When TbAl4 in Imma is calculated with r²SCAN, the shear modulus is 59 GPa and the Young's modulus is 144 GPa. When PbMg2O4 (lead magnesium oxide) in Imma is calculated with r²SCAN, the shear modulus is 64 GPa and the Young's modulus is 164 GPa. We ran r²SCAN on Sc2Ir6B (scandium iridium boride) in Fm-3m and found that its shear modulus is 143 GPa and its Young's modulus is 363 GPa. We ran r2SCAN+rVV10 on KHgAs (potassium mercury arsenide) in P6_3/mmc and found that its shear modulus is 20 GPa and its Young's modulus is 49 GPa. When FeSi (P213) is measured, the shear modulus is 116.5 GPa (ultrasonic interferometry with synchrotron X-rays) and the Young's modulus is 310 GPa. When epsilon-iron monosilicide is calculated with r²SCAN, the shear modulus is 134 GPa and the Young's modulus is 328 GPa. We ran r²SCAN on YZr2N3 (yttrium zirconium nitride) in I4/mmm and found that its shear modulus is 159 GPa and its Young's modulus is 386 GPa. When Cs3VF8 (cesium vanadium fluoride) in P6_3mc is calculated with r2SCAN+U, the shear modulus is 8 GPa and the Young's modulus is 22 GPa. When CaBi4O9 (calcium bismuth oxide) in P2/c is calculated with r²SCAN, the shear modulus is 42 GPa and the Young's modulus is 108 GPa. We ran r2SCAN+rVV10 on NaSn2P2 (sodium tin phosphide) in R-3m and found that its shear modulus is 12 GPa and its Young's modulus is 34 GPa. When VO(PO4) in P4/n is calculated with r²SCAN, the shear modulus is 43 GPa and the Young's modulus is 97 GPa. When BiSc4Te3 (bismuth scandium telluride) in I4/mmm is calculated with r²SCAN, the shear modulus is 35 GPa and the Young's modulus is 89 GPa. We ran r2SCAN+U on ZnFeRhO4 (zinc iron rhodium oxide) in Imma and found that its shear modulus is 62 GPa and its Young's modulus is 167 GPa. We ran r²SCAN on Y3AlS6 in Pnnm and found that its shear modulus is 48 GPa and its Young's modulus is 123 GPa. When Cd2OSe in I-42d is calculated with r²SCAN, the shear modulus is 15 GPa and the Young's modulus is 43 GPa. When intermetallic HfRhSn in P-62c is calculated with r²SCAN, the shear modulus is 72 GPa and the Young's modulus is 188 GPa. When Al4 Cd1 S1 Sb4 in I-4 is calculated with r2SCAN+rVV10, the shear modulus is 28 GPa and the Young's modulus is 72 GPa. We ran r²SCAN on B2 Fe5 Ge1 in I4/mcm and found that its shear modulus is 114 GPa and its Young's modulus is 287 GPa. We ran r²SCAN on LiSc4O5 in I4/m and found that its shear modulus is 116 GPa and its Young's modulus is 285 GPa. When CaPbTi2O6 (calcium lead titanium oxide) in Amm2 is calculated with GGA-PBEsol, the shear modulus is 46 GPa and the Young's modulus is 117 GPa. We ran r²SCAN on CaCu9Ga4 in I4/mcm and found that its shear modulus is 26 GPa and its Young's modulus is 73 GPa. We ran r2SCAN+U on Fe3(P2O7)2 in P21/c and found that its shear modulus is 53 GPa and its Young's modulus is 130 GPa. When Ti2In2N in P63/mmc is calculated with r²SCAN, the shear modulus is 59 GPa and the Young's modulus is 151 GPa. When B19 WIr is calculated with GGA-PBEsol, the shear modulus is 204 GPa and the Young's modulus is 516 GPa. When PdVO3 in P-1 is calculated with r2SCAN+U, the shear modulus is 65 GPa and the Young's modulus is 171 GPa. We ran r2SCAN+U on manganese(II) chromate (MnCrO4) in Cmcm and found that its shear modulus is 40 GPa and its Young's modulus is 98 GPa. We ran r2SCAN+rVV10 on GaSn2Bi in R3m and found that its shear modulus is 23 GPa and its Young's modulus is 59 GPa. We ran r²SCAN on Zr5Al3C in P63/mcm and found that its shear modulus is 69 GPa and its Young's modulus is 171 GPa. When Ca3Mg2Ni13 in R-3m is calculated with r2SCAN+rVV10, the shear modulus is 62 GPa and the Young's modulus is 160 GPa. We ran r²SCAN on Heusler TbCu2In and found that its shear modulus is 44 GPa and its Young's modulus is 114 GPa. When LiSc3O4 (lithium scandium oxide) in I4/mmm is calculated with r²SCAN, the shear modulus is 121 GPa and the Young's modulus is 295 GPa. We ran r²SCAN on ordered Mg0.5Cd0.5Ag3 in Pmm2 and found that its shear modulus is 28 GPa and its Young's modulus is 76 GPa. When calcium subnitride (Ca2N) in R-3m is calculated with r²SCAN, the shear modulus is 16 GPa and the Young's modulus is 42 GPa.